| crystal | symmetry | system | functional | remark | result | experiment |
|---|---|---|---|---|---|---|
| tetragonal GeSiSrZn2 | I4mm, no. 107 | - | r²SCAN | - | near-Fermi-level density of states (DOS, window half-width ≈ 0.4 eV) 0.182 states/eV per atom | - |
| tetragonal Au2BrCs3 | P4/mmm, no. 123 | - | PET-OMat-S (machine-learned potential) | - | lowest optical-branch frequency at the BZ center (negative for an imaginary mode) 22.81 cm-1 | - |
| rhombohedral AgSb3 | R-3m, no. 166 | point defect N_i (q = 0), periodic cell with 52 atoms | r²SCAN | - | near-Fermi-level density of states (DOS, window half-width ≈ 0.4 eV) 0.448 states/eV per atom | - |
| rhombohedral Se6Sn2V | R-3, no. 148 | free-standing 2D crystal, 1L | r²SCAN+D3(BJ) | doubtful: the cells may differ in a second way, such as a distortion that only some of them made, so their differences needn't come from the stated change | near-Fermi-level density of states (DOS, window half-width ≈ 0.2 eV) 0.337 states/eV per atom | - |
| ScHfIrPd | F-43m | (110) surface, 6.9 Å film | r²SCAN | - | E_vac − EF 3.97 eV | - |
| monoclinic Hf3N8Nb2Zr3 | C2/m, no. 12 | point defect Vac_N (q = 0) (site 3 of 4), periodic cell with 48 atoms | MS1 | - | near-Fermi-level density of states (DOS, window half-width ≈ 0.4 eV) 0.328 states/eV per atom | - |
| tetragonal spinel MnO4V2 | I4_1/amd, no. 141 | - | HSE06 | not the ground state | near-Fermi-level density of states (DOS, window half-width ≈ 0.4 eV) 0.006 states/eV per atom; maximum local spin moment 4.237 μ_B | MnO4V2 (Fd-3m): ordered moment 4.2 μB (for Mn, roughly, at 5 K, by neutron diffraction, on a powder) |
| RhPtNi2 | I-4m2 | (100) surface, 3.6 Å film | TASK | - | net spin moment 0.85 μB/atom | - |
| KHgC2N2I | Cmcm | Ba substituting for K, 1 in 6 | GGA-PBEsol | doubtful | substitution energy -0.72 eV | - |
| tetragonal Ba2CuO6W | I4/mmm, no. 139 | point defect Vac_O (q = 0) (5-fold site), periodic cell with 30 atoms | HSE06 | - | calculated largest gap near EF 0.441 eV; calculated E_gap (HOMO-LUMO) 0.000 eV; net magnetic moment of the simulation cell (spin only) 1 μ_B; maximum local spin moment 0.369 μ_B | - |
| orthorhombic MoTi | Pmmn, no. 59 | (010) surface plane, 6.7 Å slab | PET-OMat-S (machine-learned potential) | - | surface energy σ 2.14 J/m^2 | - |
| rhombohedral AuPd6Sn12 | R-3, no. 148 | - | LDA | doubtful | near-Fermi-level density of states (DOS, window half-width ≈ 0.4 eV) 0.482 states/eV per atom | - |
| Fr4TlBr5 | I4 | - | PET-MAD-S 1.6 (machine-learned potential) | - | E_f -1.79 eV atom⁻¹ | - |
| K2Na2SeTe | P4mm | As substituting for Te, 1 in 8 | r²SCAN | - | a-axis lattice constant 4.868 Å; c lattice constant 8.020 Å; mean dopant-site bond length (CN = 9) 3.312 Å; change in average atomic volume -0.687 % | - |
| monoclinic Bi2BrS4Sc | C2/m, no. 12 | point defect S_Bi (q = 0), periodic cell with 48 atoms | DD-r²SCANH | - | calculated largest gap near EF 1.249 eV; calculated E_gap (HOMO-LUMO) 1.249 eV; net magnetic moment of the simulation cell (spin only) 1 μ_B; maximum local spin moment 0.215 μ_B | - |
| rhombohedral Al4CuNi2 | R-3m, no. 166 | - | optB88-vdW | doubtful: it includes the strain energy of another functional's geometry | E_f -0.45 eV atom⁻¹ | - |
| Pt4Ni3Ga | I4/mmm | (100) surface, 5.8 Å film | GGA-PBEsol | - | E_vac − EF 5.32 eV | - |
| rhombohedral Ag2In4LaPd | R-3m, no. 166 | (10-10) surface plane, 5.4 Å slab | AM05 | doubtful: it includes the strain energy of another functional's geometry | surface energy σ 0.85 J/m^2 | - |
| hexagonal B2InNb4P | P-6m2, no. 187 | (11-20) surface plane, 6.5 Å slab | HSE06 | - | calculated band gap 0.00 eV | - |
| tetragonal Si2Y3 | P4/mbm, no. 127 | point defect Al_Si, 12.5% Al doping | MS-PBEl | - | near-Fermi-level density of states (DOS, window half-width ≈ 0.4 eV) 0.778 states/eV per atom | - |
| monoclinic GeHf2NiSi | C2/m, no. 12 | (010) surface plane, 3.9 Å slab | PET-OMat-S (machine-learned potential) | - | surface energy σ 2.04 J/m^2 | - |
| cubic AuMoTi2 | Fm-3m, no. 225 | (110) surface plane, 6.7 Å slab | optB88-vdW | - | E_vac − EF 4.66 eV | - |
| Fe6PdNi5 | Cmmm | (010) surface, 10.6 Å film | r²SCAN | - | net spin moment 1.84 μB/atom | - |
| Mn2Ge | P-62m | (10-10) surface, 22.3 Å film | r²SCAN | - | surface energy σ 1.59 J/m^2 | - |
| tetragonal CdS4SeZn4 | I-4m2, no. 119 | point defect Br_Se, 1/5 substitution | HSE06 | - | calculated largest gap near EF 2.643 eV; calculated E_gap (HOMO-LUMO) 0.000 eV | - |
| orthorhombic Rh2Sn | Pnma, no. 62 | (001) surface plane, 16.0 Å slab | HSE06 | - | E_vac − EF 4.48 eV | - |
| monoclinic AlCa6Mg5 | C2/m, no. 12 | point defect Zn_Mg (site 1 of 3), 1/10 substitution | PET-OMat-S (machine-learned potential) | - | substitution energy -0.26 eV | - |
| tetragonal CaGePt2Si | P4/nmm, no. 129 | point defect Pt_Si (q = 0), 30-atom cell, μi = μi(pure element) | HSE06 | doubtful: it includes the strain energy of another functional's geometry | E_f 1.37 eV | - |
| tetragonal KLaO6SnZr | I-4, no. 82 | - | HSE06@PBE | - | calculated band gap 5.97 eV | - |
| tetragonal AlCuGa | P4/nmm, no. 129 | (101) surface plane, 9.9 Å slab | HSE06 | - | near-Fermi-level density of states (DOS, window half-width ≈ 0.2 eV) 0.375 states/eV per atom | - |
| trigonal Co2NiRu3 | P3m1, no. 156 | - | GGA-PBEsol | - | net spin moment 0.61 μB/atom | - |
| monoclinic Ba2Cu2Se5Th | C2/m, no. 12 | (010) surface plane, 6.3 Å slab | HSE06 | - | E_vac − E_CBM 3.25 eV | - |